Computed values

RbRuSe₂ (space group C2/c, no. 15), at 1.5 GPa by r2SCAN meta-GGA -> density of states within about 0.2 eV of the Fermi level 0.686 states/eV per atom
Au₂Ni (space group C2/m, no. 12), at 16 GPa by r2SCAN meta-GGA -> density of states within about 0.2 eV of the Fermi level 0.554 states/eV per atom, spin polarisation near the Fermi level -47.07 %, largest spin moment on one atom 0.554 μB
Bi₂FeTa₆ (space group P-62m, no. 189) by AM05 -> density of states within about 0.2 eV of the Fermi level 0.664 states/eV per atom
AlNi₄Zr₅ (space group P4/m, no. 83), +1.6% axial strain in the [110] direction by optPBE-vdW -> density of states within about 0.2 eV of the Fermi level 0.709 states/eV per atom
Sc3As2Se (space group P-3m1), +1.5% uniaxial strain along [11-20] by DFT-LDA -> density of states within about 0.2 eV of the Fermi level 0.285 states/eV per atom, energy relative to the unstrained cell 1.741 meV/atom, uniaxial stress, positive in tension 2.011 GPa
Ir₂Ni₃ (space group I4/mmm, no. 139) by revTPSS -> density of states within about 0.2 eV of the Fermi level 1.473 states/eV per atom
PbSeTe₃Zn₃ (space group Amm2, no. 38), keeping the HgZn₃SeTe₃ lattice by r2SCAN meta-GGA -> density of states within about 0.2 eV of the Fermi level 0.193 states/eV per atom
Al₃Co₃Cu (space group R3m, no. 160), -1.5% axial strain in the [0001] direction by r2SCAN meta-GGA -> density of states within about 0.2 eV of the Fermi level 0.557 states/eV per atom, spin polarisation near the Fermi level -46.57 %, largest spin moment on one atom 1.992 μB
Hf₅In (space group Cmmm, no. 65) by DFT (PBEsol) -> density of states within about 0.2 eV of the Fermi level 1.088 states/eV per atom
CaCo₂Ge₂ (space group I4/mmm, no. 139) by DFT (PBEsol) -> density of states within about 0.2 eV of the Fermi level 0.450 states/eV per atom
Co4N (space group Pm-3m), at 4 GPa by WC -> density of states within about 0.2 eV of the Fermi level 1.330 states/eV per atom, spin polarisation near the Fermi level -78.73 %, largest spin moment on one atom 1.898 μB [experiment: Co4N (Pm-3m): ordered moment 1.75 μB (film, for Co, 17 K, polarised neutron reflectivity at 0.5 T)]
Au₆GeRb₂Sn (space group R3m, no. 160) by DFT-LDA -> density of states within about 0.2 eV of the Fermi level 0.160 states/eV per atom
AlLa₂Pd (space group P4/mmm, no. 123) by HSE06 hybrid DFT -> density of states within about 0.2 eV of the Fermi level 0.607 states/eV per atom, mean Fermi velocity 5.749 10⁵ m/s
MnOs₄V₅ (space group P4/mmm, no. 123) by AM05 -> density of states within about 0.2 eV of the Fermi level 1.181 states/eV per atom
Cl₂Cu, freestanding sheet by DFT-LDA -> density of states within about 0.2 eV of the Fermi level 1.038 states/eV per atom, largest spin moment on one atom 0.000 μB
Zr4As3O (space group Cmmm) by DFT (PBEsol) -> density of states within about 0.2 eV of the Fermi level 0.469 states/eV per atom
Hf2TaSe4Te2 (space group C2/m), +1.5% shear strain between [010] and [001] by DFT-LDA -> density of states within about 0.2 eV of the Fermi level 0.394 states/eV per atom
B19 PtTi (space group Pmma, no. 51) by DFT-LDA -> density of states within about 0.2 eV of the Fermi level 1.033 states/eV per atom, mean Fermi velocity 3.302 10⁵ m/s
AlC₂V₄Zn (space group P-6m2, no. 187) by HSE06 hybrid DFT -> density of states within about 0.2 eV of the Fermi level 0.418 states/eV per atom
AuNiO₂ (space group C2/c, no. 15) by MS-PBEl -> density of states within about 0.2 eV of the Fermi level 0.395 states/eV per atom, spin polarisation near the Fermi level 78.20 %, largest spin moment on one atom 1.186 μB
FeS (space group P-6m2, no. 187), at 12 GPa by r2SCAN meta-GGA (remark: not the ground state) -> density of states within about 0.2 eV of the Fermi level 0.854 states/eV per atom, mean Fermi velocity 2.962 10⁵ m/s, spin polarisation near the Fermi level -24.11 %, largest spin moment on one atom 3.144 μB [experiment: FeS (P-62c) at ambient pressure: ordered moment 3.21 μB (for Fe)]
AgAu₆Nb (space group C2/m, no. 12) by r2SCAN meta-GGA -> density of states within about 0.2 eV of the Fermi level 0.423 states/eV per atom
UBiTe (space group P4/nmm), +3% biaxial strain in the (001) plane, other dimensions held by HSE06 hybrid DFT -> density of states within about 0.2 eV of the Fermi level 0.265 states/eV per atom, spin polarisation near the Fermi level 36.02 %, largest spin moment on one atom 2.733 μB
Al₅PtTi₄ (space group P4/m, no. 83) by vdW-DF-C09 -> density of states within about 0.2 eV of the Fermi level 0.600 states/eV per atom